First-principles data

According to PBE, In4AlAs5 (Cm) has a unit-cell edge length a of 14.25 angstrom, a b-axis lattice constant of 4.302 angstrom, a cell length c of 10.53 angstrom, a calculated density of 5.087 g/cm³, an avg. NN distance rNN of 2.596 angstrom and a conventional-cell β of 119.5 deg. According to LDA, the (11-20) surface of wurtzite InSb (P63mc) (4.7 Å film) (remark: doubtful: it includes the strain energy of another functional's geometry) has a surface energy of 0.4 J/m². At the PBEsol+D3(BJ) level, In4Se3S (Cm) shows a calculated energy band gap of 0.3 eV. According to optB88-vdW, a (11-20)-oriented surface of BiTlSeTe (R3m) (4.4 Å slab) (remark: doubtful: it includes the strain energy of another functional's geometry) has a surface energy of 0.3 J/m². According to LDA, orthorhombic nickel monogermanide (Pnma) has an average volume per atom of 13 A^3/atom. Experiment gives NiGe (Pnma) a volume of 13.40 Å³/atom (diffraction). According to PBE, a neutral Cd vacancy (11-fold site) in Au5Cd8 (I-43m) (26-atom cell, Au-rich) (remark: doubtful) has a formation energy E_f of 0.0 eV. At the PBE+D3(BJ) level, a Ge_In center (site 4 of 5) in GaIn5P3As3 (P3m1) (1 in every 20 substituted) (remark: doubtful: it includes the strain energy of another functional's geometry) shows a substitution energy of 1.0 eV. According to PBE+D3(BJ), Bi substituting for Ta (next to 3 S and 3 Se) in TaWS2Se2 (P3m1) (1 in 6) has a unit-cell edge length a of 3.326 angstrom, a cell length c of 24.83 angstrom, a mean dopant-site bond length (CN = 6) of 2.785 angstrom and a ΔV/V (per-atom volumes) of 2.584 %.